Simulation summary

* Be2Si2P3As [No. 5]: PBEsol (remark: without LO-TO splitting) highest Γ-point phonon frequency 601 cm⁻¹
* MgZnNa2F6 [No. 225]: HSE06 calculated bandgap 7.21 eV
* KAg2SbSe4 [No. 121]: LDA density of states within about 0.2 eV of the Fermi energy 0.045 states/eV per atom
* Sb3Al2AsN2P2 [Cm]: PBEsol density of states within about 0.2 eV of the Fermi energy 0.108 states/eV per atom
* In2GaP3 [No. 146]: LC-ωPBE average volume per atom 22.7 Å^3/atom
* Nb4Rh [I4/m]: r2SCAN+SOC average volume per atom 17.1 Å^3/atom
* SrPtMg2Si [No. 107]: r2SCAN heat of formation -0.65 eV/atom
* TiNbAl [No. 194]: MACE-MPA-0 (machine-learned potential) elastic modulus C44 60.96 GPa, ν_VRH 0.304, polycrystalline P-wave velocity 6.887 km s⁻¹, polycrystalline transverse sound velocity 3.656 km s⁻¹, θD from elastic constants 474.9 K
* AcAg2BS4 [No. 23], ε_[100] = -2.4%, uniaxial: PBEsol average volume per atom 19.2 Å^3/atom
* W4Ti3 [No. 160]: HSE06 density of states within about 0.2 eV of the Fermi energy 0.667 states/eV per atom
* WTi5C3N3 [No. 99]: r2SCAN heat of formation -1.30 eV/atom
* Ti2NbBi [No. 123]: HSE06 θD from elastic constants 347.9 K
* MgGa2SeSTe2 [No. 1]: PBEsol average ε∞ 7.826, n_avg (long-wavelength limit, mean over directions) 2.797
* CdS [No. 136]: PBEsol (remark: without LO-TO splitting) highest Γ-point phonon frequency 312 cm⁻¹; vs measured: CdS (F-43m): highest zone-centre phonon 246 cm⁻¹ (film, 4.1 nm, 100 K, in situ resonant Raman)
* VPO5 [P4/nmm]: rVV10 average volume per atom 11.7 Å^3/atom; vs measured: VPO5 (Pnma): volume 11.87 Å³/atom (diffraction)
* TiMoZn4 [F-43m]: revTPSS density of states within about 0.2 eV of the Fermi energy 0.442 states/eV per atom